[DFT (PBEsol)] TaNi₂P₂ (P3̄m1): compression modulus = 210 GPa
[r2SCAN-L] Ag3O (P-31m): V/N = 16 Å³ per atom; vs experimental value: volume 15.16 Å³/atom (diffraction)
[MS1] ordered Mg₀.₇₅Zn₀.₂₅Te (P4̄3m), (111)-plane biaxial strain: +1.5%: strain energy = 3.142 meV per atom, direction-averaged in-plane stress σip (positive for tension) = 1.022 GPa
[MACE-MPA-0 (machine-learned potential)] Ba2Sr2Ti2Se5S3 (P1): shear modulus (VRH average) = 12.73 GPa, aggregate Young's modulus Y (VRH) = 32.97 GPa, frequency of the highest optical mode at Γ in the computed cell = 427.6 cm-1, mixing enthalpy with respect to P21/m BaSrTiS₄ and P21/m BaSrTiSe₄ = -11.63 meV per atom, Poisson's ratio (Voigt–Reuss–Hill average) = 0.295, longitudinal sound velocity vl (polycrystalline) = 3.312 km/s